According to PBE+D3(BJ), RbLaS2 (R-3m, no. 166) has a hole mass (harmonic mean over directions) of 0.704 m_e.
According to SevenNet-l3i5 (machine-learned potential), KNa2AsO4 (I-42m, no. 121) has a bulk modulus of 40 GPa.
According to DFT-LDA, Li4NbO4 (I4/m, no. 87) has a density of states within about 0.2 eV of the Fermi level of 0.032 states/eV per atom.
According to DFT-LDA, Sr2ScTaO6 (Pmm2) (remark: doubtful) has a hole mass (harmonic mean over directions) of 1.401 m_e.
According to PET-OMat-S (machine-learned potential), MnFeCoNi9 (P4mm, no. 99) has a volume of 11.0 Å³/atom.
According to MACE-MPA-0 (machine-learned potential), CrRh3 (Pm-3m, no. 221) has a volume of 13.8 Å³/atom.
At the PET-OMat-S (machine-learned potential) level, NbRu (P4/mmm, no. 123) shows a formation energy of -0.16 eV/atom.
According to PBE0@PBE, SrHfO3 (P4/mbm, no. 127) (-1.5% equibiaxial strain in (110)) has a calculated smallest direct gap of 6.298 eV. Experimentally, SrHfO3 (Pnma) has a band gap of 6.1 eV (film, spectroscopic ellipsometry).
According to DFT (PBE), Ge2STe (Pm, no. 6) (+1.6% equibiaxial strain in (001)) has a volume of 26.8 Å³/atom.
At the r2SCAN+rVV10 level, alpha-Co shows a volume of 10.5 Å³/atom. In experiments on Co (P63/mmc), the volume is 11.08 Å³/atom (diffraction).
At the DFT (PBEsol) level, α-Ga2O3 (R-3c) (-2.4% biaxial strain in the (0001) plane) shows a volume of 9.4 Å³/atom. Measurements on unstrained Ga2O3 (C2/m) find a volume of 10.44 Å³/atom (273 K, diffraction).
At the SevenNet-l3i5 (machine-learned potential) level, CoPt2Ni3Si6 (P4mm) shows a volume of 12.5 Å³/atom.